- wurtzite zinc(II) sulfide (P63mc, no. 186), under biaxial strain of +1.5% in the (0001) plane: PBEsol (remark: without LO-TO splitting) maximum zone-center phonon frequency (no LO-TO splitting) 334 1/cm [measured: unstrained ZnS (F-43m): highest zone-centre phonon 277.5 cm⁻¹ (16 K, Raman scattering)]
- γ-titanium aluminide (P4/mmm, no. 123): MEAM (force field) (remark: without LO-TO splitting) maximum zone-center phonon frequency (no LO-TO splitting) 387 1/cm
- D022 TiAl3 (I4/mmm): PBEsol (remark: without LO-TO splitting) maximum zone-center phonon frequency (no LO-TO splitting) 351 1/cm
- YScAlN3 (P3m1, no. 156): PBEsol (remark: without LO-TO splitting) maximum zone-center phonon frequency (no LO-TO splitting) 660 1/cm
- hcp Cd (P63/mmc), at 1 GPa: r²SCAN (remark: without LO-TO splitting) maximum zone-center phonon frequency (no LO-TO splitting) 97 1/cm
- AgCl (silver(I) chloride) (P63mc, no. 186): PBEsol (remark: without LO-TO splitting) maximum zone-center phonon frequency (no LO-TO splitting) 211 1/cm [measured: AgCl (Fm-3m): highest zone-centre phonon 119 cm⁻¹ (25 K, far-infrared reflection)]
- TaWC (P3m1): r²SCAN (remark: without LO-TO splitting) maximum zone-center phonon frequency (no LO-TO splitting) 662 1/cm
- Al2AsSb (P-4m2), -1% biaxial strain in the (001) plane: PBEsol (remark: without LO-TO splitting) maximum zone-center phonon frequency (no LO-TO splitting) 362 1/cm
- half-Heusler ScPdSb: PBEsol (remark: without LO-TO splitting) maximum zone-center phonon frequency (no LO-TO splitting) 219 1/cm
- TiWTaAl (F-43m, no. 216), fixed TiWMoAl cell: AM05 (remark: without LO-TO splitting) maximum zone-center phonon frequency (no LO-TO splitting) 349 1/cm
- Sr2ZnN2 (I4/mmm, no. 139): PBEsol (remark: without LO-TO splitting) maximum zone-center phonon frequency (no LO-TO splitting) 661 1/cm
- Ta2B (ditantalum boride) (P-3m1, no. 164): PBEsol (remark: without LO-TO splitting) maximum zone-center phonon frequency (no LO-TO splitting) 653 1/cm
- RePt (Pmma, no. 51): PET-OMAD-S (machine-learned potential) (remark: without LO-TO splitting) maximum zone-center phonon frequency (no LO-TO splitting) 181 1/cm
- HgAl2S4 (I-4): PBEsol (remark: without LO-TO splitting) maximum zone-center phonon frequency (no LO-TO splitting) 450 1/cm
- HfTiCN (P3m1, no. 156): r²SCAN (remark: without LO-TO splitting) maximum zone-center phonon frequency (no LO-TO splitting) 725 1/cm
- alpha-sodium molybdate: PET-OMAD-S (machine-learned potential) (remark: without LO-TO splitting) maximum zone-center phonon frequency (no LO-TO splitting) 884 1/cm [measured: highest zone-centre phonon 888 cm⁻¹ (cubic spinel, powder, 300 K, Raman spectroscopy)]